Computed values

| Crystal | Space group | System | Theory | Result | experiment |
|---|---|---|---|---|---|
| ordered CdS0.25Se0.5Te0.25 | Pmm2, #25 | - | PET-OMAD-S+D3(BJ) (machine-learned potential) | min. optical phonon freq. at Γ (imag. as negative) 26.65 cm-1 | - |
| GaAlNP | R3m | - | r2SCAN+D4 | volume 15.0 Å^3/atom | - |
| CuAu-ordered Al0.5In0.5As | - | +1.6% strain applied along the [110] axis | PBE | average electron effective mass 0.06 m0 | - |
| 1T-HfSe2 | P-3m1, #164 | - | HSE06 | calculated band gap 0.93 eV | band gap 1.31 eV (20 K, transmittance and thermoreflectance) |